Simulation summary

K2NiF4-type dicalcium germanate was studied in mBEEF, where its volume equals 12 Å³/atom. In the lab, Ca2GeO4 (Pnma) shows a volume of 14.46 Å³/atom (295 K, diffraction).
Within HSE06, monoclinic F3NiO (#12) (-1.6% uniaxial strain along [010]) is found to have a largest spin moment on one atom of 2.158 μB.
Within mBJ, cubic Bi4Co3IrTi4 (#215) is found to have a median energy of the optical transitions of 2.621 eV.
Within PBEsol, double perovskite AgAuCl6Cs2 (#139) (+2.4% uniaxial strain along [001]) is found to have a hole mass (harmonic mean over directions) of 0.334 m_e, an energy relative to the unstrained cell of 1.176 meV/atom and a uniaxial stress, positive in tension of 0.626 GPa.
orthorhombic AgCuRh4 (#38) was studied in PET-OMat-S (machine-learned potential), where its lowest optical phonon at the zone centre (negative if imaginary) equals 110.0 cm⁻¹.
Within revTPSS, cubic lanthanum dialuminide (LaAl2) (#227) (on the lattice of GdAl2) is found to have a density of states within about 0.2 eV of the Fermi level of 0.593 states/eV per atom.
cubic Co4NbSc (#216) was studied in r²SCAN+rVV10, where its density of states within about 0.2 eV of the Fermi level equals 1.240 states/eV per atom.
Within r²SCAN+rVV10, orthorhombic germanium(II) sulfide (GeS) (#38) (on the lattice of SnS) is found to have a median energy of the optical transitions of 3.421 eV.
orthorhombic BrMnO (#59) was studied in LDA, where its volume equals 17 Å³/atom.
SrPb2Te3 (P-3m1) was studied in PET-OMAD-S (machine-learned potential), where its shear modulus (Hill average) equals 20.86 GPa, its Young's modulus (Hill average) equals 52.88 GPa, its elastic constant C11 equals 64.40 GPa, its elastic constant C12 equals 18.28 GPa, its elastic constant C13 equals 30.81 GPa and its elastic constant C33 equals 52.81 GPa.
Within WC, orthorhombic GeLi2PbS3Se (#35) (Cm order with 44% unlike pairs) (remark: doubtful: it includes the strain energy of another functional's geometry) is found to have an energy relative to the Cm order with 50% unlike pairs of 7.008 meV/atom.
Within MS0, monoclinic BiIn4Sb3Sn4 (#6) is found to have a density of states within about 0.4 eV of the Fermi level of 0.424 states/eV per atom.
tetragonal CrFe4V5 (#123) was studied in PBEsol, where its largest spin moment on one atom equals 0.938 μB, its magnetocrystalline anisotropy (positive for an easy axis) equals 0.000 meV/atom and its magnetocrystalline anisotropy per volume (positive for an easy axis) equals -0.001 MJ/m³.
Within r²SCAN, Ga5P2AsSb2 (I-4m2) (-2% biaxial strain in the (001) plane) is found to have a strain normal to the (001) plane of 1.708 %.
Ni3Au2CuSn2 (Pm) (-1.2% uniaxial strain along [100]) was studied in HSE06, where its density of states within about 0.2 eV of the Fermi level equals 0.335 states/eV per atom.
Within HSE06, Rb2MgMnF6 (P4/mmm) (+1% biaxial strain in the (001) plane) (remark: not the ground state) is found to have a strain normal to the (001) plane of -0.721 %.
cubic AuCr2Se4 (#227) (spins tetrahedral) was studied in LDA, where its largest spin moment on one atom equals 2.646 μB and its energy relative to the parallel start equals 112.9 meV per Cr atom.
W2FePt9 (P4/mmm) was studied in HSE12, where its volume equals 15 Å³/atom.
triclinic BaGeK2SSe3 (#1) (on the lattice of BaAg2GeSSe3) was studied in PBEsol, where its calculated band gap equals 1.2 eV.
orthorhombic CoSiV (#62) was studied in r²SCAN, where its lattice constant a equals 5.931 Å, its lattice constant b equals 3.516 Å, its lattice constant c equals 6.771 Å, its density equals 6.489 g/cm³, its mean distance to the nearest neighbour equals 2.316 Å and its shortest distance from V to its first shell of neighbours equals 2.497 Å. Experiment gives CoSiV (Pnma) a = 5.941 Å (powder, Guinier X-ray diffraction, on the paper's own axes).
rhombohedral CuIn2O6Pt (#146) was studied in MACE-MPA-0 (machine-learned potential), where its lowest optical phonon at the zone centre (negative if imaginary) equals 96.59 cm⁻¹.
trigonal HfSe4Sn (#164) (+2% biaxial strain in the (0001) plane, other dimensions held) was studied in PBE0, where its calculated band gap equals 1.8 eV.
scheelite-type potassium tetraoxotechnetate(VII) (+1.6% biaxial strain in the (001) plane) was studied in HSE06, where its calculated band gap equals 4.8 eV.
Within SCAN+rVV10, monoclinic O8SnTi3 (#3) is found to have a calculated smallest direct gap of 2.962 eV.
BaTiTe3 (P3m1) was studied in r²SCAN, where its energy of formation equals -1.0 eV/atom.
Within LDA, trigonal NTi6Y2 (#164) (on the lattice of Ti6In2N) is found to have a calculated band gap of 0.0 eV.
Within WC, tetragonal Al5CoFe4 (#123) (remark: doubtful: it includes the strain energy of another functional's geometry) is found to have an energy of formation of -0.4 eV/atom.
rhombohedral Ge2SiSn2 (#160) (+2.4% biaxial strain in the (0001) plane) was studied in SevenNet-0 (machine-learned potential), where its volume equals 28 Å³/atom.
sanmartinite (zinc tungsten oxide) was studied in PBEsol, where its lattice constant a equals 4.671 Å, its lattice constant b equals 5.717 Å, its lattice constant c equals 4.927 Å, its density equals 7.905 g/cm³, its mean distance to the nearest neighbour equals 1.881 Å and its β of the conventional cell equals 90.61 °. In the lab, ZnWO4 (P2/c) shows a = 4.68, b = 5.712, c = 4.933 Å (wolframite, powder x-ray diffraction, on the paper's own axes) and a density of 7.87 g/cm³.
Within PBEsol, orthorhombic Au2GeO4Sr (#23) (-3% uniaxial strain along [010]) is found to have a volume of 16 Å³/atom.
monoclinic CaNb2Se6 (#12) was studied in MS-B86bl, where its hole mass (harmonic mean over directions) equals 0.454 m_e.
PbGe2Si5 (Pmm2) (at 8 GPa) was studied in TASK (remark: doubtful), where its refractive index at 589 nm equals 3.982 and its extinction coefficient at 589 nm equals 0.193.